formula & symmetry & case & method & remark & result & experiment \\
\hline
cubic TiS2 & Fd-3m & - & PET-OMAD-S+D3(BJ) (machine-learned potential) & - & cell volume per atom 17 Å3/atom & TiS2 (C2/m): volume 39.12 Å³/atom (diffraction) \\
monoclinic Cu₂ZnCl₆ & No. 12 & - & PBE+D3(BJ) & - & magnetic moment 0.2 μ_B/atom & - \\
triclinic PbV₂P₄O₁₄ & No. 2 & at the lattice parameters of CdV₂P₄O₁₄ & PBE & - & maximum atom-resolved spin moment 1.863 μB & - \\
In2PAs & P-4m2 & - & PBE & - & cell volume per atom 28 Å3/atom & - \\
low-temperature Li₃AsO₄ & - & - & HSE06@PBE & - & calculated band gap 6.1 eV & - \\
monoclinic Si₂GeO₆ & No. 5 & under biaxial strain of +1.6% in the (010) plane, other dimensions fixed & MACE-MPA-0 (machine-learned potential) & - & ΔE vs. the undeformed cell 2.560 meV per atom; mean biaxial stress (tension positive) 1.841 GPa & - \\
SnMgO2 & P4mm & - & r2SCAN+rVV10 & - & harmonic mean of the directional hole effective masses 1.606 mₑ & - \\
tetragonal ordered W₀.₈₇₅Mo₀.₁₂₅ & No. 115 & - & PET-OMAD-S (machine-learned potential) & - & cell volume per atom 16 Å3/atom & - \\
hexagonal Ta₃Pt₃Ge₂Si & No. 174 & - & PBE & - & N(EF) 0.608 states/eV per atom & - \\
tetragonal TiS & No. 129 & - & PBE & doubtful & cell volume per atom 17 Å3/atom & TiS (R-3m): volume 14.86 Å³/atom (diffraction) \\
monoclinic Cd₃HgZn₂Se₆ & No. 8 & - & HSE06@PBE & - & calculated band gap 1.2 eV & - \\
Hf₃SnSe₄Te₄ & - & atomically thin sheet & rSCAN & doubtful & density of states within about 0.2 eV of the Fermi energy 0.211 states/eV per atom & - \\